Simulation summary

- MgIrSb [F-43m]: DFT-r2SCAN heat of formation -0.45 eV/atom
- RuGa₁₅Ge₄Sb₈Te₄ [Cm]: r2SCAN+rVV10 largest local moment 0.31 μ_B, J_s 0.00 T, energy by which FM order is favored over the best competing order -12 meV per magnetic atom
- NbRhP [Pnma], F at an interstitial site (Fᵢ): DFT-r2SCAN binding energy of an extra fluorine atom to the host lattice -0.23 eV, lattice volume expansion due to a single fluorine interstitial 14.2 Å^3, difference in total cell magnetic moment (with minus without one interstitial F atom) 0.00 μ_B
- CdGaSbTe [R3m], (112̄0) surface: DFT-r2SCAN E_surf 0.36 J m⁻²
- Ir32N [P-43m], no spin: DFT-r2SCAN mass density 22.02 g cm⁻³, E_coh 6.97 eV/atom, density of states at the Fermi level 0.819 per eV per atom
- Li2SiS3 [Cmc21]: derived from HSE06, and from the study of self-trapping (r2SCAN, with the carrier's self-interaction removed), with any spin-orbit correction theoretical band gap (including any spin-orbit correction) minus the self-trapped hole level depth 3.01 eV
- Cs3GeSe3 [C2/m]: DFT-r2SCAN mean atomic volume 39.5 Å³ per atom [measured: Cs3GeSe3 (C2/c): volume = 37.58 Å³/atom (293 K, diffraction)]
- MgCo₆P₄ [P6̄m2]: DFT-r2SCAN mean atomic volume 11.2 Å³ per atom [measured: volume = 11.62 Å³/atom (diffraction)]
- NbB3 [C2/c]: DFT-r2SCAN elongation of the Wulff polyhedron 1.02, ECS flatness 1.67, area fraction of the dominant facet family in the Wulff shape 32 %, weighted surface energy γ̄ (Wulff shape) 2.01 J m⁻², formation energy at a particle size of 5 nm -0.368 eV/atom, sphericity of the equilibrium crystal shape 0.88
- Hf₄N₅ [C2/m], (201) surface: DFT-r2SCAN workfunction 3.12 eV
- KLiS2O7 [P-1]: DD-r2SCANH theoretical band gap 10.70 eV
- FeGa [R3̄m]: DFT-r2SCAN mean atomic volume 13.3 Å³ per atom [measured: volume = 13.33 Å³/atom (diffraction)]
- MgAl₂GeN₄ [Pmn2₁]: r2SCAN+rVV10 bulk modulus K 189 GPa
- half-Heusler MnCoSb, neutral vacancy on the Co sublattice (V_Co), cobalt-rich environment: DFT-r2SCAN defect formation energy 0.20 eV
- Rb₂AgNbTe₄ [Fddd]: HSE06 with spin-orbit coupling theoretical band gap 1.74 eV
- FeCo₅ [Cmmm]: revTPSS mass density 9.16 g cm⁻³, density of states at the Fermi level 0.88 per eV per atom